DFT results

Q: What does HSEsol give for monoclinic BaTeO3 (space group P2_1/m, No. 11)?
A: The V/N is 18.0 Å3/atom.
When it is measured, the volume is 18.76 Å³/atom (diffraction).